| compound | space group | system | method | E_vac − E_CBM [eV] | expt. |
|---|---|---|---|---|---|
| monoclinic In2Al2BAs5 (010) surface | Cm, #8 | d_slab = 4.0 Å | PBEsol | 3.9 | - |
| trigonal YScInN3 (11-20) surface | P3m1, #156 | d_slab = 5.0 Å | r2SCAN | 2.9 | - |
| YScN2 | P4/nmm | (100) surface, 8.4 Å film | r2SCAN | 2.6 | - |
| orthorhombic MgZn2O3 (010) surface | Imm2, #44 | d_slab = 4.8 Å | HSE06@PBE | 3.7 | - |
| alpha-cadmium diphosphide (010) surface | - | d_slab = 8.2 Å | PBE+D3(BJ) | 4.2 | - |
| γ-InSe | R3m | sheet, 2 layers | HSE06@PBE | 4.4 | InSe (layered, R3m): electron affinity = 4.45 eV (few layers) |
| tetragonal silver(I,III) oxide (001) surface | - | d_slab = 11.5 Å | PBE | 5.5 | - |
| trigonal CsTlI2 (10-10) surface | P-3m1, #164 | d_slab = 18.0 Å | HSE06@PBE | 2.5 | - |
| alpha-lithium gallium oxide (11-20) surface | - | d_slab = 5.8 Å | WC | 3.5 | - |
| romarchite (stannous oxide) | - | two-dimensional (2D) nanosheet, 1L | r2SCAN+rVV10 | 2.4 | SnO (P4/nmm): electron affinity = 3.8 eV (printed film about 4 nm thick, UPS) |
| H2FeO2 | P-3m1 | sheet, 2 layers | r2SCAN+rVV10 | 1.0 | - |
| rhombohedral AgInGe2O6 (11-20) surface | R-3, #148 | d_slab = 10.4 Å | LAK | 5.5 | - |
| rock-salt sodium fluoride (001) surface | Fm-3m, #225 | d_slab = 6.8 Å | LDA | 1.3 | - |
| monoclinic KO3Cl (010) surface | - | d_slab = 16.8 Å | HSE06@PBE | 0.9 | - |
| ZrSSe | P-3m1 | sheet, 2 layers | r2SCAN | 5.3 | - |
| orthorhombic Al5P3As2 (100) surface | Imm2, #44 | d_slab = 3.9 Å | PBEsol | 3.8 | - |
| rhombohedral aluminum oxide (11-20) surface | R3m, #160 | d_slab = 4.5 Å | PBEsol | 3.5 | Al2O3 (amorphous): electron affinity = 3 eV |
| monoclinic SnSSe | P21/m, #11 | two-dimensional (2D) nanosheet, 1L | r2SCAN+D3(BJ) | 5.2 | - |
| rhombohedral SnSb2Te4 | R-3m, #166 | two-dimensional (2D) nanosheet, 1L | optB88-vdW | 4.5 | - |
| GaSb | - | (110) film, about 9 Å thick | PBEsol | 3.9 | - |
| orthorhombic MgCdHg3S5 (100) surface | Imm2, #44 | d_slab = 6.2 Å | PBEsol | 4.5 | - |
| alpha-Sn | Fd-3m | (001) surface, 11.4 Å film, hydrogen-capped | PBEsol | 4.2 | - |
| monoclinic WMoO4 | Cm, #8 | two-dimensional (2D) nanosheet, 2-layer | PBE | 5.4 | - |
| orthorhombic GaB2N3 (100) surface | Imm2, #44 | d_slab = 4.1 Å | r2SCAN | 4.4 | - |